Simulation summary

C₈H₂₀AsLiO₄ [C2/c], pressure: 3 GPa / rVV10 (remark: doubtful: the result may have an error that comes from the set-up or the analysis) / maximum atom-resolved spin moment 0.896 μB
BaOsF₆ [R3̄m], pressure: 2.5 GPa / r²SCAN+D3(BJ)-ATM (remark: doubtful: the result may have an error that comes from the set-up or the analysis) / maximum atom-resolved spin moment 1.202 μB
thortveitite-type manganese pyrovanadate, under biaxial strain of -1.6% in the (001) plane / r²SCAN+SOC / maximum atom-resolved spin moment 4.460 μB / highest atom-resolved orbital moment m_L in absolute value 0.002 μB [expt.: unstrained Mn2V2O7 (alpha, triclinic, P-1): ordered moment 5.19 μB (single crystal, for Mn, 4 K, single-crystal neutron diffraction refinement)]
ScHfCoZn [P4mm], (001)-layered antiferromagnetic order / DFT-PBEsol (remark: doubtful) / maximum atom-resolved spin moment 0.275 μB
SrB₂MnO₆ [R3̄], parallel magnetic moments / WC / maximum atom-resolved spin moment 2.441 μB
MnPt₃O₈ [R3̄m] / r²SCAN+rVV10 / maximum atom-resolved spin moment 2.986 μB / median optical transition energy 4.829 eV
Rb₂LiCrH₆ [P3̄m1] / CAM-B3LYP / maximum atom-resolved spin moment 2.958 μB
LiCa₂RuO₆ [I4/m], -0.8% axial strain in the [110] direction / DFT-HSE06 (remark: doubtful: the cells may differ in a second way, such as a distortion that only some of them made, so their differences needn't come from the stated change) / maximum atom-resolved spin moment 0.564 μB / energy relative to the unstrained structure -19.34 meV per atom / longitudinal stress in uniaxial tension (+) or compression (−) 0.587 GPa